Calculated properties

Within r²SCAN, MgSnN2 (space group Pna21) is found to have a G of 66.6 GPa and a Young's modulus of 171 GPa.
As$_{2}$FeO$_{6}$ (space group P-31m) was studied in r2SCAN+U, where its calculated density equals 5.47 g/cc and its formation energy with respect to competing phases equals -22 meV/atom.
Within r2SCAN+U, Cu$_{3}$O$_{14}$V$_{4}$Zn (space group P1) is found to have a bulk modulus B of 73 GPa.
The (011) surface of RhZr$_{5}$ (space group Cmcm) was studied in r²SCAN, where its vacuum work function equals 3.67 eV.
Within r2SCAN+U, CrF$_{6}$In$_{3}$ (space group R-3) (remark: the magnetic order is undecided) is found to have a largest atomic magnetic moment of 2.44 μB, a saturation magnetic polarisation J$_{s}$ of 0.21 T and a lowest energy among non-FM spin configurations, referenced to FM of 0.0 meV per magnetic atom.
CrB-type BNi was studied in r²SCAN, where its formation energy per atom equals -0.24 eV atom⁻¹. Measurements on it find a formation enthalpy of -46 kJ/mol, or -0.2384 eV/atom (quoted from thermochemical reference data).
Within r2SCAN+rVV10, ScSbTe3 (space group Pnma) is found to have a formation energy per atom of -0.76 eV atom⁻¹.
CNiTi$_{3}$ (space group Cmcm) was studied in r²SCAN, where its bulk modulus B equals 175 GPa.
Within r²SCAN, Hf$_{2}$N$_{2}$S (space group P-3m1) is found to have a total magnetic moment per atom of 0.00 μ_B/atom.
CaCrF5 (space group C2/c) was studied in r2SCAN+U, where its largest atomic magnetic moment equals 2.37 μB, its saturation magnetic polarisation J$_{s}$ equals 0.00 T and its lowest energy among non-FM spin configurations, referenced to FM equals -2 meV per magnetic atom.
AlCo$_{2}$Er$_{2}$ (space group Immm) was studied in r²SCAN, where its calculated density equals 8.83 g/cc, its formation energy with respect to competing phases equals 4 meV/atom and its total DOS at the Fermi energy equals 0.72 per eV per atom.
Fe$_{5}$Mn$_{3}$ (space group Cmmm) was studied in r²SCAN, where its calculated density equals 7.47 g/cc, its formation energy with respect to competing phases equals 83 meV/atom, its cohesive energy per atom equals 4.04 eV atom⁻¹ and its total DOS at the Fermi energy equals 0.63 per eV per atom.
BaCr$_{2}$O$_{4}$ (space group Pmmn) was studied in r2SCAN+U, where its bulk modulus B equals 129 GPa.
Within r²SCAN, LuTi2N (space group Cmmm) is found to have a total magnetic moment per atom of 0.00 μ_B/atom.
Within the RPA on the bulk modulus (on r2SCAN's orbitals), ordered In$_{0.5}$Al$_{0.5}$Sb (space group P-4m2) is found to have a random phase approximation (RPA) bulk modulus B of 52.3 GPa.
Co$_{4}$TaTi$_{5}$ (space group P4/mmm) was studied in PBEsol+DMFT at 600 K with a fixed double counting, where its magnetic-ion share of the DMFT DOS at the gap edge where that share is smaller (0 if gapless or if a wide band sets the gap) equals 0.00 %.
C$_{6}$Mn$_{23}$ (space group Fm-3m) was studied in r²SCAN, where its G equals 107 GPa and its Young's modulus equals 262 GPa.
SiTe (space group R3m) was studied in r2SCAN+rVV10, where its formation energy per atom equals 0.23 eV atom⁻¹.
SeSi$_{2}$ (space group Imma) was studied in r²SCAN, where its high-frequency dielectric constant ε$_{∞}$ (r2SCAN) equals 6.99.
Within r²SCAN, Ge$_{8}$NiTh$_{4}$ (space group Pmm2) is found to have a formation energy per atom of -0.69 eV atom⁻¹.
The (20-3) surface of AsSe$_{2}$ (space group C2) was studied in r²SCAN, where its surface energy per unit area equals 0.35 J/m².
Within r²SCAN, the (11-1) surface of C$_{2}$Ta$_{2}$Ti (space group C2/c) is found to have a surface energy per unit area of 2.43 J/m².
The (10-10) surface of Al3BC3 (space group P63/mmc) was studied in r²SCAN, where its IP equals 4.82 eV.
The (110) surface of AuBaO$_{2}$ (space group C2/m) was studied in r²SCAN (remark: may be polar), where its surface energy per unit area equals 1.02 J/m².
Within r2SCAN+U, MgFe3O5 (space group Cmcm) is found to have a G of 61 GPa and a Young's modulus of 166 GPa.
Within diffusion Monte Carlo on cohesion (with LDA's fixed nodes, against r2SCAN+rVV10), CaO$_{3}$Si-walstromite is found to have a DMC correction to the cohesive energy of -0.14 eV atom⁻¹.
Ba2YFe3O8 (space group P4/mmm) was studied in r²SCAN, where its computed band-gap energy equals 0.74 eV.
ordered Hg$_{0.5}$Cd$_{0.25}$Zn$_{0.25}$S (space group I-42m) was studied in r²SCAN, where its high-frequency dielectric constant ε$_{∞}$ (r2SCAN) equals 7.19.
Ge$_{2}$Os$_{2}$Th (space group I4/mmm) was studied in r²SCAN, where its bulk modulus B equals 178 GPa.
Within DD-RSH-CAM with spin-orbit coupling, Lu$_{4}$O$_{12}$Zr$_{3}$ (space group P-1) is found to have a computed DD-RSH-CAM minimum direct gap minus fundamental gap of 0.10 eV.
The (201) surface of Ga$_{2}$LaPdPt (space group P4/nmm) was studied in r²SCAN, where its surface energy per unit area equals 1.25 J/m².
AlMg$_{2}$Sm$_{3}$ (space group P4/mmm) was studied in r²SCAN (remark: 4f moments left out; the magnetic order is undecided), where its largest atomic magnetic moment equals 0.17 μB, its saturation magnetic polarisation J$_{s}$ equals 0.00 T, its spin polarization ratio at the Fermi energy (absolute value) equals 0.00 % and its lowest energy among non-FM spin configurations, referenced to FM equals -3 meV per magnetic atom.